cubic Ge7 Si1 (P-43m, #215), Al replacing Si, 1 in 4 by DFT (PBE) => lattice parameter a 5.738 angstrom, average of the 4 shortest interatomic distances from the doping site 2.490 angstrom, ΔV/V (per-atom volumes) 0.553 %
ilmenite-type magnesium metagermanate by DFT (PBE) => lattice parameter a 5.010 angstrom, c 13.91 angstrom, theoretical density 4.777 g/cm^3, ⟨dNN⟩ 1.920 angstrom, average distance from Ge to its 6 nearest neighbors 1.935 angstrom; vs measured: a = 4.937, c = 13.741 Å (298 K, X-ray powder diffraction), density 4.97 g/cm³ (ilmenite)
FeB-type titanium monosilicide, Sc replacing Ti, 12.5% Sc by DFT (PBE) => lattice parameter a 6.629 angstrom, unit-cell parameter b 3.648 angstrom, c 5.054 angstrom, average of the 7 shortest interatomic distances from the doping site 2.687 angstrom, ΔV/V (per-atom volumes) 2.448 %
diamond cubic elemental silicon by DFT (PBE) => lattice parameter a 5.475 angstrom, theoretical density 2.273 g/cm^3, ⟨dNN⟩ 2.371 angstrom, smallest separation between two non-hydrogen atoms 2.371 angstrom; vs measured: a = 5.43 Å (298 K), density 2.33 g/cm³ (cubic, 298 K)
4H-carborundum, N replacing C (site 1 of 2), 1 in 16 by DFT (PBE) => lattice parameter a 3.092 angstrom, c 10.09 angstrom, average of the 4 shortest interatomic distances from the doping site 1.930 angstrom, ΔV/V (per-atom volumes) -0.510 %
InBNSb (P3m1), under -1.2% of biaxial strain in the (0001) plane (on the ordered crystal's own axes) by DFT (PBEsol) => lattice parameter a 3.555 angstrom, c 6.139 angstrom
Pt2Si (I4/mmm), Ge substituting for Si, 1 in 8 by DFT (PBEsol) => lattice parameter a 3.938 angstrom, c 5.972 angstrom, average of the 8 shortest interatomic distances from the doping site 2.514 angstrom, ΔV/V (per-atom volumes) 0.924 %
Mg6S5Se (P3m1), As substituting for Se, 1 in 4 by DFT (LDA) => lattice parameter a 3.986 angstrom, c 19.65 angstrom, average of the 4 shortest interatomic distances from the doping site 2.553 angstrom, ΔV/V (per-atom volumes) 0.131 %
orthorhombic Ag2 O2 Pd1 (Immm, #71) by DFT (r2SCAN) => lattice parameter a 3.014 angstrom, unit-cell parameter b 4.556 angstrom, c 9.935 angstrom, theoretical density 8.621 g/cm^3, ⟨dNN⟩ 2.140 angstrom, minimum interatomic distance 2.047 angstrom; vs measured: a = 3.008 Å (X-ray powder diffraction, on the paper's own axes)
NbO (Pm-3m) by DFT (PBEsol) => lattice parameter a 4.191 angstrom; vs measured: a = 4.21 Å (vacancy-ordered rocksalt (Nb3O3))
C16 Zr2Rh, Pd replacing Rh, 1 in 8 by DFT (r2SCAN) => lattice parameter a 6.519 angstrom, c 5.606 angstrom, average of the 10 shortest interatomic distances from the doping site 2.829 angstrom, ΔV/V (per-atom volumes) -0.114 %
hexagonal Cr2 P3 W1 (P-6m2, #187), Fe replacing Cr, 1 in 8 by DFT (PBEsol) => lattice parameter a 3.123 angstrom, c 9.031 angstrom, average of the 6 shortest interatomic distances from the doping site 2.291 angstrom, ΔV/V (per-atom volumes) -0.015 %
monoclinic C1 Ge7 (Cm, #8) by DFT (PBEsol) => lattice parameter a 12.67 angstrom, unit-cell parameter b 3.821 angstrom, c 6.658 angstrom, conventional unit cell angle β 99.97 degrees
trigonal Cd6 S3 Se2 Te1 (P3m1, #156) by DFT (PBE) => lattice parameter a 4.337 angstrom, c 21.30 angstrom
trigonal Ge15 Sn1 (P3m1, #156), As replacing Ge (site 5 of 15), 1 in 45 by DFT (r2SCAN) => lattice parameter a 4.053 angstrom, c 26.64 angstrom, average of the 4 shortest interatomic distances from the doping site 2.522 angstrom, ΔV/V (per-atom volumes) 0.470 %
monoclinic Al5 Ga1 Sb6 (Cm, #8) by DFT (r2SCAN) => lattice parameter a 7.563 angstrom, unit-cell parameter b 13.10 angstrom, c 7.563 angstrom, conventional unit cell angle β 109.5 degrees